DFT results

scheelite-type KO$_4$I by DFT (PBE) → unit-cell parameter a 5.864 angstrom, cell parameter along the c axis 12.97 angstrom, D$_{calc}$ 3.425 g/cc, mean nearest-neighbour distance 1.978 angstrom, minimum distance between any two atoms 1.799 angstrom; vs experiment: a = 5.73, c = 12.604 Å (tetragonal, H0_4), density 3.618 g/cm³ (tetragonal, 288 K)
ordered GaSe$_{0.5}$S$_{0.5}$ (P3m1) by PET-OMAD-S+D3(BJ) (machine-learned potential) → heat of formation -0.6 eV per atom
Se$_2$S (C2) by PET-MAD-S 1.6+D3(BJ) (machine-learned potential) (remark: doubtful: it relaxed to a cell whose proportions differ from the given one's by over 8%) → ΔH$_{mix}$ from the P3121 end members Se and S 26.95 meV/atom
zincblende cadmium selenide, Cl incorporated on the Se sublattice (ClSe), substituted fraction x = 1/16 by DFT (PBEsol) (remark: doubtful) → energy of substitution 0.3 eV
monoclinic AlGaO$_3$ by DFT (PBE) (remark: doubtful: it includes the strain energy of another functional's geometry) → heat of formation -2.4 eV per atom
C (R-3), (10-11) surface, 4.0 Å film, hydrogen-capped by r²SCAN+D3(BJ)-ATM → EA 0.8 eV
ordered Cd$_{0.5}$Zn$_{0.5}$Te (P3m1), (11$\bar{2}$0) surface plane, 6.6 Å thick film by DFT-LDA → EA 3.6 eV
ordered Sc$_{0.5}$In$_{0.5}$N (I4$_1$/amd), (001) surface plane, 9.1 Å thick film by DFT (PBEsol) → ionization potential 3.9 eV
β-TaNO (P21/c), (001) surface, 5.1 Å film by HSE06@PBE → computed lowest direct band-gap energy E$_{dir}$ 3.103 eV; vs experiment: bulk TaNO (P21/c): smallest direct gap 2.67 eV (powder, optical)
PbSnSeTe (R3m), (11$\bar{2}$0) surface plane, 6.6 Å thick film by DFT (PBE) → ionization potential 4.3 eV
w-boron nitride (P6$_3$mc), (11$\bar{2}$0) surface plane, 7.6 Å thick film by non-SCC DFTB+LJ (tight binding) → γ$_{surf}$ 1.5 J/m^2
Mg4ZrSnSi2N8 (P1), neutral N vacancy (site 8 of 8), 32-atom cell, from the pure elements by WC (remark: doubtful: it includes the strain energy of another functional's geometry) → formation energy E$_f$ 5.4 eV
tetragonal hafnium oxide, (100) surface plane, 7.1 Å thick film by HSE06@PBE → ionization potential 7.0 eV
Cu$_2$Zn (I4/mmm), (100) surface plane, 6.6 Å thick film by DFT (PBEsol) → γ$_{surf}$ 1.7 J/m^2
Sb$_2$Te$_3$ (antimony telluride) (Immm), (010) surface plane, 12.5 Å thick film by DFT (PBEsol) → γ$_{surf}$ 0.2 J/m^2
Mg2CdZnO4 (P3m1), (11-20) surface, 6.6 Å film by DFT (PBE) → EA 3.9 eV
Fe4Te7S (R3) by DFT-LDA (remark: doubtful: it includes the strain energy of another functional's geometry) → heat of formation -0.1 eV per atom
W$_2$TiMoSi$_8$ (P$\bar{1}$) by MACE-MPA-0 (machine-learned potential) → bulk modulus B 239 GPa
Pt$_2$Si$_3$ (P6$_3$/mmc), neutral Pt self-interstitial (Pt$_{\mathrm{i}}$), calculated in a cell of 30 atoms by DFT (PBEsol) → DOS near E$_F$ (about ±0.4 eV) 0.258 states/eV per atom
L10 FeNi, (110) surface plane, 7.0 Å thick film by MACE-MPA-0 (machine-learned potential) → γ$_{surf}$ 2.6 J/m^2
HfSiO$_4$ (hafnium silicate) (Cmmm), (010) surface plane, 13.0 Å thick film by HSE06@PBE → computed energy gap 3.5 eV; vs experiment: bulk HfSiO4 (amorphous): band gap 6.0 eV
θ-TaN (P-6m2), (11-20) surface, 5.9 Å film by rev-vdW-DF2 → work function φ 4.6 eV; vs experiment: TaN (phase not stated): work function 4.3 eV (film, approximate, gate metal)
AlGa2B3P6 (Cm) by DFT-LDA → computed energy gap 0.4 eV
HfTi$_3$C$_2$N$_2$ (Pmm2), neutral N-site vacancy (VN) (site 1 of 2), pure-element reservoirs, 32-atom supercell by DFT (PBEsol) → formation energy E$_f$ 3.3 eV
BiSb$_3$Se$_3$Te$_3$ (Cm), isolated sheet, 2-layer slab by HSE06 hybrid DFT → computed energy gap 0.6 eV
TaNbAsP (Imm2), (010) surface plane, 5.1 Å thick film by DFT (PBEsol) → DOS near E$_F$ (about ±0.2 eV) 0.935 states/eV per atom
WC-type NbN (P-6m2), (11-20) surface, 14.8 Å film by RPBE (remark: doubtful: it includes the strain energy of another functional's geometry) → γ$_{surf}$ 2.6 J/m^2
Pt2Mo-type VNi$_2$ (Immm) by PET-OMAD-S (machine-learned potential) → V/N 11 Å^3/atom; vs experiment: volume 11.57 Å³/atom (diffraction)
ordered Hf$_{0.25}$Zr$_{0.75}$O$_2$ (Pmm2), Y incorporated on the Zr sublattice (YZr) (site 2 of 2), substituted fraction x = 1/6 by r2SCAN meta-GGA → M$_{tot}$ per cell 0.999 μ_B, maximum atom-resolved spin moment 0.132 μ_B
In$_2$AlGaO$_6$ (R3) by r2SCAN meta-GGA (remark: doubtful: it includes the strain energy of another functional's geometry) → InAlO$_3$–InGaO$_3$ mixing energy (R32 endmembers as reference) -1.222 meV/atom
NbW$_2$MoSe$_8$ (Pmm2), Sb incorporated on the Se sublattice (SbSe) (next to 2 Nb and 1 W), Sb doping level: 12.5% by r²SCAN+D3(BJ) (remark: doubtful: the average over energy may be far from the value at the Fermi level itself, and can even change the other way) → DOS near E$_F$ (about ±0.4 eV) 0.242 states/eV per atom
Ta$_3$MoCo$_2$ (Fmm2), (110) surface plane, 4.2 Å thick film by EAM (force field) → γ$_{surf}$ 2.1 J/m^2